Computed values

formula	symmetry	case	method	remark	result	experiment
rhombohedral K2Sn2O3	R-3m	-	DFT-r2SCAN	-	formation energy per atom -1.59 eV atom⁻¹	-
Rb2Pb2O3	I2_13, #199	-	DFT-r2SCAN	-	formation energy per atom -1.40 eV atom⁻¹	-
KTl2PdCl5	P4/mmm, #123	non-spin-polarized	r2SCAN+rVV10	-	crystallographic density D_x 4.74 g cm⁻³; E_coh per atom 3.11 eV atom⁻¹; density of states at the Fermi energy 0.137 per eV per atom	-
TbCrB4	Cmmm, #65	-	DFT-PBE	4f moments left out	largest site-resolved magnetic moment 0.97 μB; saturation magnetisation μ_0M_s 0.00 T; absolute DOS spin polarization at E_F 0.0 %; energy of the lowest non-ferromagnetic order relative to the ferromagnetic state -47 meV per magnetic atom	-
Cs3MnO3	P-1	-	DFT-r2SCAN	-	crystallographic density D_x 5.05 g cm⁻³; signed distance to the hull of all other phases (positive above) -46 meV per atom; E_coh per atom 3.62 eV atom⁻¹	-
Rb2Pt3Te4	Fmmm, #69	-	r2SCAN+rVV10	-	modulus of rigidity (G) 9 GPa; elastic modulus 24 GPa	-
Li2AsF5	P42	-	DFT-PBE	-	formation energy per atom -2.48 eV atom⁻¹	-
Ba2Mn2P2O	R-3m, #166	-	DFT-r2SCAN	-	average volume per atom 22.3 A^3/atom	-
V2Al	Immm	-	DFT-r2SCAN	-	net magnetic moment μ 0.00 μ_B/atom	-
MgZr2N	P6_3/mmc, #194	-	r2SCAN+rVV10	-	average volume per atom 18.0 A^3/atom	-
HfPtSi	F-43m, #216	-	DFT-r2SCAN	-	average volume per atom 18.6 A^3/atom	HfPtSi (Pnma): volume 15.91 Å³/atom (diffraction)
RbFe2Cl7	P21	-	DFT-PBE	-	largest site-resolved magnetic moment 3.57 μB; saturation magnetisation μ_0M_s 0.00 T; energy of the lowest non-ferromagnetic order relative to the ferromagnetic state -60 meV per magnetic atom	-